Relaxed structures from a DFT study of interstitial O in CdTe (F-43m)

They can include metastable forms and reference structures, such as a clean host or a free molecule. Learned potentials proposed many of the starting structures, and made any amorphous part.

A periodic cell (Cd27OTe27, charge -2), relaxed in r2SCAN+rVV10:
55
Lattice="9.7754 0 -9.7754 0 9.7754 -9.7754 9.7754 9.7754 0" pbc="T T T"
Te 14.666 14.674 -18.104
Te 11.39 11.421 -17.91
Te 17.909 17.934 -17.901
Cd 12.994 9.748 -16.295
Cd 15.98 13.377 -15.977
Cd 13.376 15.977 -15.955
Te 14.666 11.238 -14.66
O 14.684 14.685 -14.676
Te 18.103 14.675 -14.66
Te 11.37 8.188 -14.61
Te 8.162 11.392 -14.609
Te 11.226 14.674 -14.643
Te 14.645 18.127 -14.648
Cd 13.391 13.394 -13.383
Cd 15.952 15.98 -13.361
Cd 13.02 6.551 -13.007
Cd 16.302 9.747 -12.987
Cd 6.512 13.049 -13.005
Cd 9.738 9.777 -12.837
Te 7.985 8.011 -11.528
Te 11.476 11.495 -11.48
Te 11.367 4.944 -11.362
Te 14.618 8.189 -11.362
Te 4.91 11.388 -11.358
Te 17.915 11.425 -11.39
Te 8.168 14.637 -11.361
Te 11.389 17.938 -11.386
Te 14.639 14.672 -11.214
Cd 9.757 0.023 -9.754
Cd 9.747 6.725 -9.755
Cd 6.662 9.764 -9.771
Cd 9.753 12.871 -9.754
Cd 6.521 3.263 -9.702
Cd 3.219 6.552 -9.698
Cd 12.837 9.781 -9.739
Te 14.611 11.389 -8.165
Te 11.356 14.632 -8.167
Te 8.148 4.935 -8.146
Te 4.895 8.173 -8.146
Te 11.513 8.019 -7.998
Te 8.029 11.488 -8.033
Cd 9.767 9.77 -6.66
Cd 6.521 0.09 -6.517
Cd 9.708 3.264 -6.515
Cd 6.495 6.534 -6.491
Cd 0.063 6.561 -6.523
Cd 13.009 13.045 -6.514
Te 4.862 4.885 -4.865
Te 8.147 8.172 -4.894
Te 11.357 11.386 -4.913
Cd 3.223 0.094 -3.222
Cd 0.06 3.268 -3.226
Cd 9.71 6.554 -3.22
Cd 6.537 6.564 -0.054
Cd 3.226 3.263 -0.049

A periodic cell (Cd27OTe27), relaxed in r2SCAN+rVV10 with forces of up to 0.38 eV/Å left:
55
Lattice="9.7754 0 -9.7754 0 9.7754 -9.7754 9.7754 9.7754 0" pbc="T T T"
Te 18.113 17.853 -18.106
Te 11.452 11.458 -17.904
Te 14.678 14.671 -17.885
Cd 16.497 19.487 -16.493
Cd 13.04 9.791 -16.272
Cd 13.044 16.329 -16.254
Te 14.847 17.935 -14.85
Te 11.42 8.104 -14.687
Te 8.191 11.364 -14.738
Te 17.89 14.664 -14.661
Te 14.637 11.43 -14.639
Te 11.392 14.726 -14.624
Cd 9.789 3.305 -13.064
Cd 9.796 9.761 -13.072
Cd 6.497 12.913 -13.09
Cd 6.479 6.561 -13.04
Cd 16.273 9.784 -13.044
Cd 13.004 13.083 -13.009
O 12.628 17.814 -12.48
Te 17.907 11.445 -11.456
Te 11.418 4.885 -11.412
Te 8.162 8.132 -11.43
Te 14.683 8.105 -11.421
Te 4.888 11.38 -11.372
Te 11.419 11.361 -11.42
Te 8.054 14.487 -11.375
Te 14.612 14.73 -11.401
Te 11.205 17.551 -11.186
Cd 13.075 3.313 -9.771
Cd 9.78 6.522 -9.784
Cd 6.503 9.71 -9.789
Cd 13.068 9.757 -9.789
Cd 9.754 12.926 -9.769
Cd 16.263 13.092 -9.835
Cd 6.523 16.251 -9.786
Cd 3.22 6.348 -9.541
Te 8.15 4.875 -8.171
Te 11.424 8.126 -8.163
Te 14.738 11.358 -8.194
Te 4.858 8.114 -8.124
Te 8.108 11.317 -8.125
Te 11.358 14.45 -8.035
Cd 9.813 3.327 -6.498
Cd 6.505 6.479 -6.534
Cd 9.775 9.712 -6.519
Cd 13.087 12.88 -6.48
Cd 6.525 13.009 -6.515
Cd 9.786 16.239 -6.513
Te 4.894 4.813 -4.908
Te 8.102 8.111 -4.887
Te 11.366 11.346 -4.875
Cd 3.515 0.117 -3.498
Cd 3.287 6.484 -3.285
Cd 9.566 6.393 -3.235
Cd 0.11 0.168 -0.101

A periodic cell (Cd27OTe27, charge -1, atomic moments summing to 0.7 μB), relaxed in r2SCAN+rVV10 with forces of up to 0.12 eV/Å left:
55
Lattice="9.7754 0 -9.7754 0 9.7754 -9.7754 9.7754 9.7754 0" pbc="T T T"
Te 14.66 14.669 -18.099
Te 11.388 11.415 -17.905
Te 17.901 17.942 -17.904
Cd 15.987 13.327 -15.982
Cd 13.365 15.99 -15.955
Te 14.654 11.189 -14.656
O 14.684 14.62 -14.653
Te 18.099 14.67 -14.663
Te 11.364 8.175 -14.615
Te 8.154 11.408 -14.615
Te 11.227 14.668 -14.642
Te 14.646 18.137 -14.65
Cd 13.35 13.336 -13.338
Cd 15.971 16.006 -13.343
Cd 13.01 6.549 -13.003
Cd 9.747 9.791 -12.87
Te 8.013 8.032 -11.513
Te 11.483 11.514 -11.485
Te 11.362 4.936 -11.36
Te 14.614 8.178 -11.364
Te 4.909 11.391 -11.363
Te 17.906 11.416 -11.388
Te 8.149 14.653 -11.385
Te 11.384 17.948 -11.39
Te 14.641 14.675 -11.215
Cd 9.756 0.027 -9.753
Cd 6.649 9.774 -9.769
Cd 9.762 12.952 -9.765
Cd 6.534 3.256 -9.701
Cd 3.202 6.575 -9.71
Cd 9.76 6.72 -9.749
Cd 12.864 9.785 -9.743
Te 4.908 8.157 -8.153
Te 14.613 11.402 -8.162
Te 8.149 4.936 -8.149
Te 11.381 14.647 -8.149
Te 11.512 8.035 -8.002
Te 8.042 11.511 -8.043
Cd 9.769 9.774 -6.643
Cd 6.529 0.104 -6.527
Cd 3.248 3.273 -6.499
Cd 9.705 3.256 -6.529
Cd 6.493 6.523 -6.49
Cd 0.052 6.577 -6.548
Cd 3.208 9.722 -6.545
Te 4.853 4.894 -4.855
Te 8.15 8.158 -4.909
Te 11.359 11.397 -4.912
Cd 3.212 0.1 -3.216
Cd 0.051 3.247 -3.209
Cd 6.499 3.275 -3.238
Cd 9.72 6.569 -3.213
Cd 6.549 9.722 -3.206
Cd 3.214 3.242 -0.046
Cd 6.546 6.575 -0.047

A periodic cell (Cd27OTe27), relaxed in r2SCAN+rVV10 with forces of up to 0.25 eV/Å left:
55
Lattice="9.7754 0 -9.7754 0 9.7754 -9.7754 9.7754 9.7754 0" pbc="T T T"
Te 11.408 11.416 -17.973
Te 14.639 14.655 -17.957
Te 17.897 17.989 -17.997
Cd 13.036 9.82 -16.32
Cd 9.789 13.009 -16.311
Cd 12.996 16.214 -16.273
Cd 16.29 19.494 -16.242
Te 11.408 8.16 -14.712
Te 8.132 11.39 -14.686
Te 14.664 11.427 -14.689
Te 17.967 14.685 -14.745
Te 14.626 17.857 -14.677
Te 11.371 14.599 -14.619
Cd 13.037 6.569 -13.051
Cd 9.793 9.794 -13.065
Cd 16.318 16.285 -13.095
Cd 16.225 9.86 -12.953
Cd 13.055 13.002 -12.997
Te 18.039 11.471 -11.578
Te 11.393 4.878 -11.492
Te 8.144 8.139 -11.456
Te 4.876 11.406 -11.473
Te 14.637 14.73 -11.461
Te 11.364 17.955 -11.463
Te 14.604 8.18 -11.38
Te 11.388 11.378 -11.387
Te 8.101 14.678 -11.423
Cd 6.744 3.495 -10.013
Cd 9.695 6.427 -9.853
Cd 3.255 6.613 -9.841
Cd 16.256 6.555 -9.788
Cd 6.517 9.798 -9.841
Cd 19.525 9.857 -9.849
Cd 9.746 13.053 -9.815
Cd 12.759 9.561 -9.748
O 15.487 11.465 -9.572
Te 4.885 8.185 -8.186
Te 8.129 11.405 -8.186
Te 11.382 14.728 -8.249
Te 8.12 4.89 -8.084
Te 11.226 7.962 -8.077
Te 14.393 11.083 -8.032
Cd 3.286 3.405 -6.643
Cd 9.765 16.374 -6.609
Cd 6.498 6.605 -6.518
Cd 9.693 9.769 -6.519
Cd 6.521 13.068 -6.547
Te 11.508 11.379 -5.077
Te 4.88 4.928 -4.923
Te 8.077 8.189 -4.835
Cd 9.895 13.011 -3.459
Cd 6.508 3.285 -3.312
Cd 9.739 6.526 -3.284
Cd 13.025 9.78 -3.309
Cd 3.25 3.282 -0.069

A periodic cell (Cd27OTe27), relaxed in r2SCAN+rVV10 with forces of up to 0.24 eV/Å left:
55
Lattice="9.7754 0 -9.7754 0 9.7754 -9.7754 9.7754 9.7754 0" pbc="T T T"
Te 17.904 17.992 -17.966
Te 11.402 11.463 -17.934
Te 14.667 14.685 -17.905
Cd 13.112 9.944 -16.337
Cd 19.338 16.299 -16.3
Te 11.804 7.8 -15.062
Te 8.064 11.428 -14.733
Te 11.37 14.664 -14.675
Te 14.61 17.935 -14.687
Te 14.721 11.439 -14.634
Te 17.876 14.646 -14.612
O 9.991 8.168 -14.381
Cd 12.992 13.026 -13.06
Cd 9.522 9.765 -13.027
Cd 16.195 16.294 -13.046
Te 11.361 11.269 -11.552
Te 11.425 4.955 -11.437
Te 8.005 8.101 -11.359
Te 14.727 8.168 -11.375
Te 4.835 11.403 -11.399
Te 17.954 11.441 -11.406
Te 8.122 14.618 -11.427
Te 14.574 14.649 -11.402
Te 11.386 17.914 -11.42
Cd 9.769 12.916 -9.885
Cd 13.036 3.336 -9.786
Cd 9.757 6.555 -9.809
Cd 12.998 9.779 -9.815
Cd 16.252 13.049 -9.816
Cd 6.554 16.276 -9.767
Cd 6.408 9.739 -9.748
Cd 12.921 16.247 -9.74
Te 8.143 4.871 -8.205
Te 11.371 8.158 -8.168
Te 8.093 11.371 -8.195
Te 14.602 11.42 -8.2
Te 11.245 14.586 -8.207
Te 4.819 8.086 -8.128
Cd 6.547 6.496 -6.554
Cd 16.219 9.796 -6.559
Cd 12.972 13.082 -6.585
Cd 9.736 3.284 -6.523
Cd 12.984 6.535 -6.532
Cd 9.735 9.799 -6.539
Cd 6.546 13.049 -6.538
Te 4.909 4.834 -4.946
Te 8.136 8.133 -4.911
Te 11.379 11.418 -4.926
Cd 6.474 3.237 -3.268
Cd 0.046 3.297 -3.261
Cd 12.989 9.809 -3.276
Cd 3.416 6.501 -3.217
Cd 9.74 6.52 -3.25
Cd 6.576 9.796 -3.246
Cd 0.043 0.042 -0.015

A periodic cell (Cd27OTe27), relaxed in r2SCAN+rVV10 with forces of up to 0.38 eV/Å left:
55
Lattice="9.7754 0 -9.7754 0 9.7754 -9.7754 9.7754 9.7754 0" pbc="T T T"
Te 11.375 11.384 -17.95
Te 14.611 14.649 -17.948
Te 17.882 17.891 -17.916
Cd 16.258 13.047 -16.326
Cd 19.525 16.277 -16.285
Te 11.414 8.152 -14.721
Te 8.164 11.412 -14.724
Te 14.645 11.415 -14.673
Te 17.88 14.643 -14.674
Te 11.388 14.652 -14.679
Te 14.621 17.908 -14.683
Cd 9.806 9.805 -13.09
Cd 6.57 13.025 -13.068
Cd 16.272 16.315 -13.055
Cd 12.956 6.547 -13.013
Cd 16.234 9.78 -13.033
Cd 13.016 13.047 -13.037
Cd 19.444 12.982 -13.031
Cd 9.787 16.27 -13.011
Cd 12.985 19.493 -13.013
Te 11.358 4.831 -11.458
Te 8.154 8.174 -11.478
Te 4.832 11.433 -11.488
Te 14.623 8.126 -11.404
Te 11.406 11.395 -11.41
Te 17.845 11.368 -11.365
Te 8.135 14.641 -11.399
Te 14.641 14.674 -11.425
Te 11.395 17.86 -11.352
Cd 9.79 6.527 -9.877
Cd 6.509 9.85 -9.901
Cd 12.992 3.244 -9.793
Cd 6.463 3.302 -9.766
Cd 16.262 6.503 -9.784
Cd 13.035 9.786 -9.761
Cd 9.782 13.033 -9.771
Cd 3.284 6.479 -9.703
Te 8.196 4.897 -8.253
Te 4.888 8.259 -8.267
Te 11.37 8.129 -8.188
Te 8.106 11.402 -8.183
Te 14.627 11.406 -8.114
Te 11.39 14.617 -8.106
Cd 6.694 6.736 -6.753
Cd 9.774 3.294 -6.578
Cd 9.643 9.678 -6.585
Cd 3.28 9.807 -6.559
Cd 12.991 6.524 -6.539
Cd 16.263 9.777 -6.514
Cd 12.763 12.763 -6.511
O 5.135 5.355 -6.372
Te 8.107 8.107 -4.83
Te 11.196 11.203 -4.831
Te 4.519 4.555 -4.733
Cd 9.74 9.744 -0.002

A periodic cell (Cd27OTe27), relaxed in r2SCAN+rVV10 with forces of up to 0.39 eV/Å left:
55
Lattice="9.7754 0 -9.7754 0 9.7754 -9.7754 9.7754 9.7754 0" pbc="T T T"
Cd 13.068 13.059 -19.534
Cd 16.32 16.311 -19.531
Te 11.402 11.427 -17.933
Te 14.694 14.668 -17.899
Te 17.932 17.922 -17.882
Cd 16.306 13.044 -16.259
Cd 13.073 16.322 -16.28
Cd 9.732 6.545 -16.196
Te 11.46 8.157 -14.684
Te 8.17 11.423 -14.658
Te 14.665 11.383 -14.688
Te 11.409 14.676 -14.696
Te 17.933 14.632 -14.603
Te 14.694 17.931 -14.64
Cd 9.841 9.806 -13.063
Cd 13.06 13.062 -13.097
Cd 6.573 6.549 -13.027
Cd 13.033 6.519 -13.011
Cd 9.747 3.237 -12.926
Cd 3.305 9.716 -12.931
Te 14.709 14.672 -11.491
Te 11.405 4.888 -11.373
Te 14.664 8.137 -11.38
Te 8.204 8.19 -11.425
Te 4.922 11.424 -11.393
Te 11.47 11.418 -11.431
Te 17.844 11.39 -11.353
Te 8.171 14.669 -11.391
Te 11.309 17.921 -11.42
Cd 3.453 6.764 -10.029
Cd 9.783 6.556 -9.766
Cd 6.658 9.902 -9.783
Cd 9.854 13.058 -9.824
Cd 9.747 0.038 -9.744
Cd 6.451 3.31 -9.743
Cd 13.042 9.785 -9.749
O 3.081 5.539 -8.329
Te 8.134 4.901 -8.166
Te 4.992 8.277 -8.223
Te 11.413 8.15 -8.122
Te 14.639 11.412 -8.105
Te 8.244 11.477 -8.102
Te 11.276 14.373 -7.764
Cd 6.396 6.49 -6.599
Cd 3.283 9.786 -6.586
Cd 6.528 0.036 -6.503
Cd 9.763 3.29 -6.537
Cd 9.742 9.729 -6.478
Cd 3.257 3.018 -6.243
Te 4.862 4.867 -4.872
Te 8.055 8.093 -4.926
Te 11.319 11.246 -4.704
Cd 6.537 3.295 -3.258
Cd 9.737 6.516 -3.325
Cd 6.505 9.767 -3.263

A periodic cell (Cd64OTe64, charge -2), relaxed in r2SCAN+rVV10:
129
Lattice="-13.0339 0 13.0339 0 13.0339 13.0339 -13.0339 13.0339 0" pbc="T T T"
Cd -6.483 6.502 0.063
Cd -9.796 9.806 0.062
Cd -9.782 13.024 3.246
Cd -3.268 6.52 3.25
Te -4.892 4.874 4.88
Te -8.143 8.15 4.886
Te -11.424 11.401 4.878
Te -14.665 14.663 4.881
Cd -6.491 0.067 6.493
Cd -6.517 6.508 6.514
Cd -0.067 6.492 6.491
Cd -16.216 9.808 6.482
Cd -9.789 9.776 6.512
Cd -13.042 13.038 6.523
Cd -9.805 16.224 6.481
Cd -16.293 16.286 6.524
Te -11.418 8.14 8.144
Te -4.888 8.145 8.146
Te -8.147 11.405 8.14
Te -8.145 4.878 8.155
Te -14.658 11.441 8.165
Te -17.884 14.664 8.167
Te -11.436 14.656 8.159
Te -14.67 17.886 8.16
Cd -9.795 0.072 9.807
Cd -16.218 6.495 9.797
Cd -9.787 6.509 9.779
Cd -13.049 9.779 9.777
Cd -6.517 9.779 9.779
Cd -0.061 9.798 9.8
Cd -9.773 13.049 9.773
Cd -3.268 13.036 9.771
Cd -6.477 16.229 9.796
Cd -19.544 16.273 9.784
Cd -12.965 16.359 9.848
Cd -16.279 19.547 9.775
Cd -16.347 12.977 9.87
Te -11.248 18.066 11.247
Te -18.053 11.263 11.27
Te -11.424 4.877 11.406
Te -8.15 8.143 11.407
Te -14.662 8.171 11.44
Te -11.403 11.408 11.402
Te -4.891 11.405 11.417
Te -21.153 14.662 11.448
Te -14.651 14.666 11.387
Te -8.153 14.657 11.428
Te -17.913 17.916 11.41
Te -14.666 21.16 11.435
Cd -9.779 3.245 13.026
Cd -13.047 6.527 13.033
Cd -9.774 9.781 13.047
Cd -16.335 9.881 12.988
Cd -19.446 12.978 12.986
Cd -6.534 13.036 13.046
Cd -0.004 13.022 13.02
Cd -13.029 13.054 13.04
Cd -16.267 16.282 13.044
Cd -3.271 16.301 13.028
Cd -9.833 16.366 12.956
Cd -19.548 19.547 13.045
Cd -12.952 19.476 12.957
Cd -16.289 22.794 13.037
Te -11.439 8.162 14.65
Te -11.371 14.673 14.648
Te -21.165 17.876 14.644
Te -14.667 4.884 14.662
Te -17.882 8.175 14.665
Te -21.157 11.441 14.666
Te -14.636 11.396 14.67
Te -8.169 11.438 14.667
Te -24.454 14.657 14.657
Te -17.915 14.665 14.672
Te -4.886 14.662 14.664
Te -14.639 17.933 14.652
Te -8.155 17.895 14.665
Te -17.884 21.152 14.655
Te -11.43 21.165 14.666
Te -14.668 24.441 14.662
Cd -9.802 6.483 16.209
Cd -6.481 9.802 16.218
Cd -13.029 3.265 16.296
Cd -19.546 9.782 16.279
Cd -16.26 13.045 16.285
Cd -19.483 16.341 16.347
Cd -13.023 16.281 16.274
Cd -6.538 16.277 16.29
Cd -16.347 19.441 16.336
Cd -9.771 19.552 16.278
Cd -13.049 22.789 16.283
Cd -16.3 26.063 16.297
Cd -12.971 9.835 16.364
Cd -9.88 12.971 16.353
Te -21.168 21.165 17.697
Te -14.68 8.156 17.89
Te -17.912 11.415 17.914
Te -21.173 14.645 17.879
Te -14.626 14.649 17.933
Te -8.172 14.657 17.889
Te -24.44 17.924 17.917
Te -11.401 17.922 17.92
Te -14.668 21.151 17.879
Te -17.921 24.441 17.919
Te -11.261 11.251 18.066
Te -18.055 18.041 18.05
Cd -16.337 16.328 19.44
Cd -16.286 9.778 19.547
Cd -19.55 13.048 19.544
Cd -12.96 12.953 19.496
Cd -9.774 16.278 19.549
Cd -13.057 19.544 19.544
Cd -19.869 19.884 19.871
Cd -22.457 22.471 19.869
Te -14.677 11.431 21.17
Te -17.883 14.655 21.151
Te -11.434 14.671 21.169
Te -21.166 17.709 21.163
Te -14.669 17.881 21.152
Te -24.636 21.182 21.172
O -21.162 21.186 21.159
Te -17.704 21.181 21.17
Te -21.179 24.645 21.183
Cd -22.45 19.892 22.445
Cd -19.878 22.471 22.464
Cd -13.053 16.287 22.793
Te -14.672 14.662 24.442
Te -17.917 17.929 24.434
Te -24.439 24.441 24.437
Te -21.18 21.179 24.635

A periodic cell (Cd64OTe64), relaxed in r2SCAN+rVV10 with forces of up to 0.20 eV/Å left:
129
Lattice="-13.0339 0 13.0339 0 13.0339 13.0339 -13.0339 13.0339 0" pbc="T T T"
Cd -9.807 9.617 0.227
Cd -9.733 6.402 3.335
Cd -6.531 9.772 3.268
Cd -9.778 13.048 3.282
Te -14.634 14.644 4.843
Te -4.871 4.879 4.867
Te -8.141 8.122 4.897
Te -11.398 11.387 4.882
Cd -6.515 6.478 6.511
Cd -9.768 9.763 6.517
Cd -3.282 9.767 6.512
Cd -13.019 13.034 6.503
Cd -6.53 13.047 6.526
Cd -16.257 16.281 6.474
Te -8.145 4.848 8.136
Te -11.399 8.135 8.14
Te -4.9 8.122 8.138
Te -14.647 11.399 8.129
Te -8.147 11.399 8.147
Te -17.888 14.658 8.102
Te -11.402 14.662 8.144
Te -14.641 17.913 8.113
Cd -9.526 0.148 9.537
Cd -3.318 6.422 9.734
Cd -16.279 13.033 9.75
Cd -13.034 3.313 9.76
Cd -16.308 6.544 9.769
Cd -9.755 6.508 9.753
Cd -0.203 9.649 9.795
Cd -19.604 9.843 9.775
Cd -13.025 9.773 9.768
Cd -6.515 9.765 9.768
Cd -9.775 13.034 9.774
Cd -3.281 13.045 9.774
Cd -19.549 16.239 9.753
Cd -13.037 16.29 9.771
Cd -6.541 16.325 9.782
Cd -9.804 19.606 9.802
Te -11.402 4.915 11.401
Te -8.141 8.136 11.396
Te -14.668 8.161 11.4
Te -17.913 11.417 11.393
Te -11.402 11.401 11.401
Te -4.88 11.388 11.4
Te -21.179 14.682 11.439
Te -14.661 14.652 11.398
Te -8.145 14.661 11.403
Te -17.946 17.86 11.405
Te -11.401 17.911 11.4
Te -14.765 21.028 11.445
Cd -12.94 0.173 12.95
Cd -16.304 3.305 13.028
Cd -9.756 3.324 13.037
Cd -13.034 6.545 13.029
Cd -16.3 9.786 13.033
Cd -9.769 9.772 13.024
Cd -19.57 12.997 13.023
Cd -13.033 13.028 13.032
Cd -6.505 13.033 13.019
Cd -16.316 16.24 13.04
Cd -9.775 16.287 13.037
Cd -19.536 19.542 13.015
Cd -16.291 22.791 13.031
Cd -13.063 19.462 13.057
Te -14.51 24.409 14.516
Te -8.13 11.396 14.647
Te -4.843 14.64 14.635
Te -8.115 17.906 14.644
Te -14.662 4.916 14.658
Te -17.935 8.16 14.658
Te -11.402 8.157 14.664
Te -21.206 11.401 14.683
Te -14.669 11.408 14.664
Te -17.959 14.632 14.675
Te -11.398 14.649 14.662
Te -24.397 14.728 14.686
Te -14.695 17.853 14.693
Te -21.165 17.953 14.683
Te -17.911 21.159 14.657
Te -11.454 21.004 14.787
Cd -16.149 26.025 16.151
Cd -13.031 3.31 16.303
Cd -16.297 6.543 16.286
Cd -9.769 6.546 16.307
Cd -13.038 9.782 16.292
Cd -16.309 13.022 16.298
Cd -9.752 13.025 16.282
Cd -13.042 16.239 16.311
Cd -19.554 16.296 16.303
Cd -6.477 16.274 16.258
Cd -16.298 19.528 16.299
Cd -19.553 22.784 16.279
Cd -13.032 22.786 16.299
Te -17.776 24.388 17.779
Te -14.664 8.156 17.924
Te -17.946 11.404 17.933
Te -11.398 11.409 17.91
Te -14.685 14.632 17.949
Te -21.195 14.686 17.943
Te -8.105 14.651 17.89
Te -17.942 17.931 17.942
Te -24.438 17.959 17.939
Te -21.194 21.211 17.942
Te -14.661 21.156 17.919
Te -11.411 17.844 17.959
Cd -19.361 26.055 19.364
Cd -13.019 19.535 19.542
Cd -13.008 6.575 19.581
Cd -9.768 9.838 19.594
Cd -13.036 12.994 19.555
Cd -9.761 16.217 19.559
Cd -22.817 16.327 19.572
Cd -16.307 16.293 19.553
Cd -19.564 19.581 19.567
Cd -16.281 22.783 19.559
Te -20.996 24.485 20.994
Te -14.697 11.396 21.189
Te -17.946 14.682 21.194
Te -11.444 14.654 21.19
Te -14.684 17.942 21.171
Te -21.206 17.967 21.205
Te -17.947 21.213 21.201
Te -24.449 21.256 21.217
O -23.239 24.365 23.38
Te -14.685 14.717 24.401
Te -17.939 17.955 24.438
Te -21.225 21.253 24.453
Te -24.646 24.088 24.663
Cd -19.587 19.602 26.038

A periodic cell (Cd64OTe64, charge -1, atomic moments summing to 0.7 μB), relaxed in r2SCAN+rVV10:
129
Lattice="-13.0339 0 13.0339 0 13.0339 13.0339 -13.0339 13.0339 0" pbc="T T T"
Cd -9.814 9.813 0.05
Cd -6.489 6.496 0.053
Cd -3.258 0.018 3.248
Te -4.887 4.905 4.867
Te -8.148 8.159 4.878
Te -11.409 11.419 4.876
Te -14.662 14.68 4.875
Cd -6.486 0.079 6.483
Cd -9.775 3.259 6.515
Cd -3.261 3.276 6.504
Cd -13.031 6.529 6.515
Cd -6.519 6.526 6.507
Cd -0.053 6.493 6.488
Cd -16.224 9.819 6.465
Cd -9.781 9.787 6.51
Cd -13.048 13.041 6.512
Cd -9.814 16.203 6.472
Te -8.147 4.897 8.144
Te -4.891 8.154 8.143
Te -8.155 11.415 8.149
Te -11.41 8.164 8.15
Te -14.665 11.439 8.16
Te -17.89 14.686 8.154
Te -11.445 14.653 8.162
Te -14.674 17.905 8.155
Cd -9.798 0.079 9.799
Cd -13.033 3.269 9.771
Cd -6.515 3.261 9.77
Cd -16.231 6.499 9.811
Cd -9.781 6.525 9.774
Cd -3.257 6.524 9.772
Cd -13.049 9.79 9.783
Cd -6.517 9.788 9.776
Cd -0.047 9.806 9.808
Cd -16.354 12.994 9.84
Cd -9.784 13.048 9.783
Cd -6.482 16.207 9.817
Cd -12.983 16.359 9.83
Te -18.052 11.289 11.269
Te -11.269 18.057 11.263
Te -11.418 4.908 11.412
Te -14.675 8.19 11.439
Te -8.148 8.154 11.404
Te -11.417 11.419 11.417
Te -4.893 11.424 11.409
Te -21.164 14.687 11.431
Te -14.66 14.674 11.386
Te -8.181 14.664 11.446
Te -17.917 17.923 11.405
Te -14.673 21.172 11.426
Cd -13.032 0.013 13.03
Cd -16.29 3.275 13.028
Cd -9.775 3.275 13.03
Cd -6.514 6.523 13.032
Cd -13.045 6.554 13.035
Cd -9.779 9.786 13.04
Cd -3.256 9.787 13.026
Cd -16.343 9.899 12.992
Cd -19.481 12.993 12.969
Cd -6.534 13.048 13.043
Cd -13.052 13.059 13.05
Cd -16.28 16.285 13.042
Cd -9.873 16.345 12.993
Cd -12.983 19.493 12.969
Te -17.89 21.171 14.646
Te -14.664 4.905 14.657
Te -17.895 8.181 14.651
Te -11.43 8.175 14.665
Te -21.161 11.433 14.652
Te -14.656 11.412 14.687
Te -8.168 11.436 14.663
Te -24.441 14.677 14.659
Te -17.937 14.675 14.666
Te -11.404 14.667 14.683
Te -4.888 14.679 14.655
Te -21.161 17.905 14.652
Te -14.666 17.942 14.663
Te -8.171 17.905 14.655
Te -11.432 21.167 14.659
Te -14.663 24.453 14.657
Cd -9.803 6.491 16.23
Cd -6.473 9.815 16.223
Cd -13.032 3.28 16.284
Cd -16.291 6.55 16.279
Cd -19.548 9.784 16.276
Cd -22.804 13.034 16.268
Cd -16.287 13.067 16.294
Cd -13.059 16.294 16.296
Cd -6.529 16.308 16.277
Cd -19.495 16.354 16.345
Cd -16.349 19.502 16.345
Cd -9.775 19.557 16.28
Cd -13.031 22.814 16.278
Cd -12.967 9.858 16.363
Cd -9.846 12.979 16.36
Te -21.167 21.185 17.731
Te -14.662 8.169 17.897
Te -17.918 11.409 17.916
Te -21.16 14.645 17.88
Te -8.161 14.683 17.887
Te -24.435 17.923 17.921
Te -11.405 17.927 17.918
Te -14.648 21.17 17.886
Te -17.916 24.46 17.91
Te -14.674 14.68 17.955
Te -11.263 11.275 18.068
Te -18.06 18.061 18.06
Cd -16.284 9.782 19.549
Cd -19.55 13.038 19.549
Cd -12.973 12.986 19.479
Cd -16.352 16.363 19.514
Cd -19.842 19.823 19.845
Cd -22.468 22.494 19.872
Te -14.655 11.427 21.161
Te -17.889 14.646 21.167
Te -11.434 14.681 21.163
Te -21.173 17.686 21.167
Te -14.652 17.915 21.169
O -21.148 21.11 21.167
Te -24.602 21.179 21.185
Te -17.728 21.188 21.164
Te -21.172 24.636 21.18
Cd -22.478 19.826 22.49
Cd -19.856 22.5 22.482
Cd -16.274 13.029 22.803
Te -14.663 14.672 24.438
Te -17.923 17.924 24.435
Te -24.439 24.459 24.434
Te -21.183 21.189 24.61
